Computed values

| formula | symmetry | case | theory | formation enthalpy [eV/atom] | observed |
|---|---|---|---|---|---|
| stannite Cu2ZnGeS4 | I-42m | - | r2SCAN meta-GGA | -0.6 | - |
| YScFe4 | F-43m | - | r2SCAN meta-GGA | 0.0 | - |
| trigonal Na3Ba2SrTi3Ta3O18 | P3m1, no. 156 | - | r²SCAN+rVV10 | -3.2 | - |
| orthorhombic PtGeTe | Pca21, no. 29 | - | r²SCAN+rVV10 | -0.5 | - |
| orthorhombic Ba4Pt | Cmmm, no. 65 | - | r²SCAN+rVV10 | -0.4 | - |
| chalcopyrite BeSiN2 | I-42d | - | r²SCANh | -1.4 | - |
| hexagonal Nb2CuZn3 | P63/mmc, no. 194 | - | r2SCAN meta-GGA | -0.2 | - |
| orthorhombic LiAg2SbSeS3 | Pmn21, no. 31 | - | r2SCAN meta-GGA | -0.4 | - |
| CaTiSiO5 | C2/c | - | r²SCAN+rVV10 | -3.4 | CaTiSiO5 (P21/c): formation enthalpy = -2603.3 kJ/mol (298 K) |
| orthorhombic tungsten silicide (WSi2) | Cccm, no. 66 | spin-restricted | r2SCAN meta-GGA | -0.3 | WSi2 (I4/mmm): formation enthalpy = -91.8 kJ/mol |
| rhombohedral Mg2Zr4Pt4Sn5 | R3m, no. 160 | - | r2SCAN meta-GGA | -0.9 | - |
| orthorhombic HgZnAsBr | Pna21, no. 33 | - | r2SCAN meta-GGA | -0.5 | - |
| orthorhombic nitrosyl fluoroborate ((NO)(BF4)) | P212121, no. 19 | - | r²SCAN+D3 | -2.1 | - |
| orthorhombic MgSb2As2Te6I2 | C2221, no. 20 | spin-restricted | r2SCAN meta-GGA | -0.3 | - |
| orthorhombic Be8Si3 | Ibam, no. 72 | - | r2SCAN meta-GGA | 0.4 | - |
| tetragonal Mg2CdSb2 | P42/nmc, no. 137 | - | r²SCAN+rVV10 | -0.3 | - |
| orthorhombic carborundum (SiC) | Pbam, no. 55 | - | HSEsol | -0.3 | SiC (phase not stated): formation enthalpy = -65.3 kJ/mol (298 K) |
| MgSiAs2 | Pna21 | - | r²SCANh | -0.4 | - |
| Li16Cu5Al11 | F-43m | - | r2SCAN meta-GGA | -0.2 | - |
| monoclinic Nd2TiO5 | P21/c, no. 14 | - | DFT (PBEsol) | -3.3 | - |
| tetragonal Li5Ti10VO20 | I-4, no. 82 | - | r2SCAN meta-GGA | -3.0 | - |
| cubic La3Sc2Al3O12 | Ia-3d, no. 230 | - | r2SCAN meta-GGA | -3.7 | - |
| rhombohedral NHF6 | R3m, no. 160 | - | r²SCAN+rVV10 | -0.7 | - |
| η-carbide-type Ti3Cu3O | - | - | r2SCAN meta-GGA | -0.9 | - |
| hexagonal IrGe | P63/mmc, no. 194 | - | r2SCAN meta-GGA | -0.3 | IrGe (Pnma): formation enthalpy = -66.2 kJ/mol (by direct synthesis calorimetry) |
| VRh | Cmmm | - | r2SCAN meta-GGA | -0.4 | - |
| Cr5PoTe4 | I4/m | - | r2SCAN meta-GGA | -0.3 | - |
| ZrTiIr2As2 | P-4m2 | - | HSE06 hybrid DFT | -1.1 | - |
| cubic MgHf3N4 | Pm-3m, no. 221 | - | r2SCAN meta-GGA | -1.9 | - |
| triclinic Cu4B4TeSe7 | P1, no. 1 | - | HSE06 hybrid DFT | -0.2 | - |
| TlSbTeSe | R3m | - | r2SCAN meta-GGA | -0.3 | - |
| CuSn4Se4I | P3m1 | - | HSEsol | -0.4 | - |